First-principles data

According to PBEsol, Li3LuSc2Te6 (P-31m) (remark: doubtful) has a static dielectric constant of 22.8.
At the r2SCAN+D3(BJ)-ATM level, In3AlP3As (Amm2) shows a static dielectric constant of 11.9.
At the PBEsol level, Ba2Sb2O7 (Imma) shows a static dielectric constant of 17.0.
According to r2SCAN, CsIrTe2 (R-3m) (+2.25% uniaxial strain along [0001]) has a static dielectric constant of 13.6.
According to PBEsol, Mg3Hf2ZrIr3In3 (Imm2) (remark: doubtful) has a static dielectric constant of 35.8.
At the r2SCAN level, argutite (GeO2) ([001]–[110] shear strain: +3%) shows a static dielectric constant of 12.9. Experimentally, unstrained GeO2 (P42/mnm) has a static permittivity of 14.5 (single crystal, in the basal plane, infrared reflectance).
According to PBEsol, SrAl2Te4 (I422) (-2.25% biaxial strain in the (001) plane) has a static dielectric constant of 12.5.
According to r2SCAN+D3(BJ), Mg2BiSbO6 (R-3) has a static dielectric constant of 23.4.
According to r2SCAN, Mg6SnO8 (Fm-3m) has a static dielectric constant of 9.7.
At the r2SCAN level, Ba5Ta4O15 (P-3m1) (ε_biax = +2% in the (0001) plane) shows a static dielectric constant of 66.3. When unstrained Ba5Ta4O15 (P-3m1) is measured, the static permittivity is 30 (ceramic, at microwave frequencies).
According to r2SCAN, LaAuS2 (C2/m) has a static dielectric constant of 12.5.
According to PBEsol, RbB3S5 (P1) has a static dielectric constant of 6.2.
According to PBEsol, PbCd2STe2 (P3m1) (remark: doubtful) has a static dielectric constant of 13.6.
According to r2SCAN+D3(BJ)-ATM, LaSe2 (Immm) has a static dielectric constant of 14.6.
At the r2SCAN level, CsAgMgTe2 (I-4m2) shows a static dielectric constant of 9.6.
According to PBEsol, SrLiSF (P4/nmm) has a static dielectric constant of 10.6.
At the r2SCAN+D3(BJ)-ATM level, H2CdO2 (Cm) shows a static dielectric constant of 7.5.
At the r2SCAN level, PbN3Cl (P2_1/m) shows a static dielectric constant of 42.5.
At the PBEsol level, Sr2HfZrO6 (Cm) shows a static dielectric constant of 13.2.
At the r2SCAN+D3(BJ)-ATM level, BaAl2O4 (P6322) shows a static dielectric constant of 12.2.
At the PBEsol level, BaInO6I (P312) shows a static dielectric constant of 10.3.
According to LDA, LiLuPdSn (F-43m) (remark: doubtful) has a static dielectric constant of 25.6.
According to r2SCAN, Li2CdGeS2Se2 (C2) has a static dielectric constant of 8.1.
According to r2SCAN, SrCoO6Br (P312) (uniaxial [0001] strain of -0.5%) has a static dielectric constant of 10.1.
According to r2SCAN, SrSnO3 (R-3c) has a static dielectric constant of 20.6. Experimentally, SrSnO3 (Pnma) has a static permittivity of 12 (ceramic).
According to r2SCAN, Ruddlesden-Popper K3Zn2F7 (+2.4% biaxial strain in (100), no Poisson relaxation) has a static dielectric constant of 8.6.
At the r2SCAN+D4 level, LaBiO4 (C2/c) shows a static dielectric constant of 17.2.
At the r2SCAN level, CuAlCl4 (C2) shows a static dielectric constant of 4.3.
According to PBEsol, Mg2HfO4 (C2/m) has a static dielectric constant of 13.9.
At the r2SCAN level, Al4S2Te3Se (P1) shows a static dielectric constant of 8.3.
At the PBEsol level, Cs2Zn2SnTe4 (C2/m) (remark: doubtful) shows a static dielectric constant of 19.8.
At the r2SCAN level, CdZn3SeTe3 (R3m) (under 2 GPa) shows a static dielectric constant of 10.0.